Formula; Symmetry; System; Functional; Remark; Result; measured
Co2Ge; Pnma; -; HSE06; doubtful: the cells may be in different spin or electronic states, so their differences needn't come from the stated change; magnetization M 0.85 μB/atom; -
Ba2Au3CuAs4; C222; Cd substituting for Au (5-fold site), 1 in 9; r2SCAN+SOC; doubtful: it includes the strain energy of another functional's geometry; substitution energy 0.23 eV; -
Al3AsSb2; P63mc; (10-10) surface, 11.0 Å thick film; HSE06; -; E_vac − E_CBM 3.86 eV; -
GdTlS2; R-3m; neutral S vacancy, 28-atom cell; PBEsol; -; "avg. 1NN radial relaxation around the defect (+ outward, − inward) 0.151 Å; greatest distance moved by any host atom 0.245 Å"; -
Mg4AlSn; P4/mmm; neutral Al vacancy (V_Al), 24-atom host supercell, chemical potentials taken from the elemental phases; optB88-vdW; doubtful: it includes the strain energy of another functional's geometry; formation energy 0.94 eV; -
BaSF; C2/m; (100) surface, 5.9 Å thick film; HSE12s; -; calculated Eg (direct) 2.872 eV; bulk BaSF (C2/m): band gap = 2.7 eV (optical reflectance)
V5GaAl2; -; (100) thin film, thickness ≈ 9 Å, indexed as {110} in the underlying tetragonal cell; LDA; -; calculated energy gap 0.00 eV; -
Nb4SnC2P; P-6m2; (11-20) surface, 4.9 Å thick film; HSE06; -; E_vac − EF 3.86 eV; -
inverse trirutile WV2O6; -; (100) surface, 7.0 Å thick film; HSE06; doubtful: the run may have ended in a false, metastable or unconverged electronic or spin state; E_vac − E_CBM 6.27 eV; -
Fe5CoPt4; Pmmm; (110) surface, 6.5 Å thick film; HSE06; doubtful: the run may have ended in a false, metastable or unconverged electronic or spin state; E_vac − EF 4.74 eV; -
Ir3Zn7; C2/m; -; PBEsol; without LO-TO splitting; highest Γ-point phonon frequency 239 1/cm; -
ordered InTe0.25Se0.375S0.375; -; neutral antisite Se on the In sublattice (Se_In) (site 7 of 8) in a sheet, calculated in a cell of 32 atoms; HISS; doubtful: the cell, or its vacuum, may be too small for this result; ionization energy 6.04 eV; -
Al5N4P; Imm2; -; PET-OMat-S (machine-learned potential); -; cell volume per atom 12.1 Å³ per atom; -
Hf2PdNiSi2; R3m; -; HISS; doubtful; effective mass of electrons 0.53 m₀; -
MgSiSbAs; I212121; -; HSE06; -; enthalpy of formation -0.24 eV per atom; -
Nb3B2; P4/mbm; (101) surface, 5.8 Å thick film; HISS; -; E_vac − EF 3.64 eV; Nb3B2 (P4/mbm): work function = 3.37 eV (298 K)
Cs4IrSO3; Cm; -; PBEsol; -; largest local spin magnetic moment μ_spin 0.408 μB; -
ZnAl; P4/mmm; (110) surface, 7.9 Å thick film; rev-vdW-DF2; doubtful: it includes the strain energy of another functional's geometry; surface energy per unit area 0.96 J/m²; -
Ni2BiSbAs2; P21; -; SCAN; -; average DOS within approximately ±0.4 eV of the Fermi level 0.386 states/eV per atom; -
ScVFe2; P4/mmm; (110) surface, 10.3 Å thick film; r²SCAN; doubtful: a missing or small moment may come from starting with too little spin, or none; average DOS within approximately ±0.2 eV of the Fermi level 0.714 states/eV per atom; -
ordered GaP0.5As0.5; P21/m; (010) surface, 5.9 Å thick film; PBEsol; -; surface energy per unit area 0.87 J/m²; -
SnBiSe; P3m1; neutral Bi vacancy (V_Bi) (next to 3 Bi and 3 Se), calculated in a cell of 24 atoms; rVV10; -; calculated E_LUMO − E_HOMO 0.000 eV; -
Cu2InSeS2; Cc; As replacing Se (As_Se), 1 in every 6 substituted; HSE06; -; average DOS within approximately ±0.4 eV of the Fermi level 0.344 states/eV per atom; -
FeCo4Ge; C2/m; -; PBEsol; -; "a-axis length 7.834 Å; lattice parameter b 3.473 Å; cell length c 5.034 Å; density ρ 9.275 g/cm³; average nearest-neighbor distance 2.451 Å; β angle of the conventional unit cell 107.8 deg"; -